DFT results

| Crystal | Symmetry | System | Theory | Remark | Result |
|---|---|---|---|---|---|
| RuErAsO | P4/nmm, No. 129 | V_O[0] | r2SCAN | 4f moments left out | vacancy-induced change in total magnetic moment 1.07 μB |
| Cu3Na2Ge4O12 | P-1, No. 2 | - | r2SCAN | - | formation enthalpy -1.54 eV/atom |
| SnCdLi2Se4 | Pna2_1, No. 33 | - | r2SCAN+rVV10 | - | formation enthalpy -0.91 eV/atom |
| PdBaO2 | Cmcm, No. 63 | - | r2SCAN | - | modulus of rigidity 27 GPa; tensile modulus 72 GPa |
| Sc4N | C2/c | (24-1) surface | r2SCAN+rVV10 | - | work function 3.15 eV |
| Hf7CaBaO16 | R3, No. 146 | - | r2SCAN0 | - | net magnetic moment μ 0.00 Bohr magnetons per atom |
| GaCo3Fe2 | P-3m1, No. 164 | (0001) facet | r2SCAN | - | surface formation energy 2.63 J m⁻² |
| ZrBaTe3 | Pnma, No. 62 | - | HSE06 | - | calculated smallest direct band-gap energy E_g,dir 0.29 eV; calculated band gap in the presence of spin-orbit coupling 0.16 eV |
| AlMg30NaO32 | P4/mmm, No. 123 | (001) facet | r2SCAN | may be polar | surface formation energy 1.16 J m⁻² |
| AgCdGaTe3 | Cm | - | HSE06 | - | calculated smallest direct band-gap energy E_g,dir 0.70 eV; calculated band gap in the presence of spin-orbit coupling 0.56 eV; density ρ 5.74 g/cm3; signed distance to the hull of all other phases (positive above) 22 meV atom⁻¹ |
| MnP-type MoAs | Pnma, No. 62 | (101) facet | r2SCAN | - | C adsorption energy (r2SCAN) 2.71 eV; O adsorption energy (r2SCAN) -0.53 eV; difference in adsorption energies (C minus O) at the r²SCAN level 3.25 eV |
| Sc2CaO4 | Pnma, No. 62 | - | an estimate of Ce³⁺'s light (PBEsol ΔSCF and a learned potential's force constants) | - | estimated Stokes shift of the Ce³⁺ emission 0.41 eV; estimated FWHM of each of the two Ce³⁺ emission bands at 300 K 261 meV |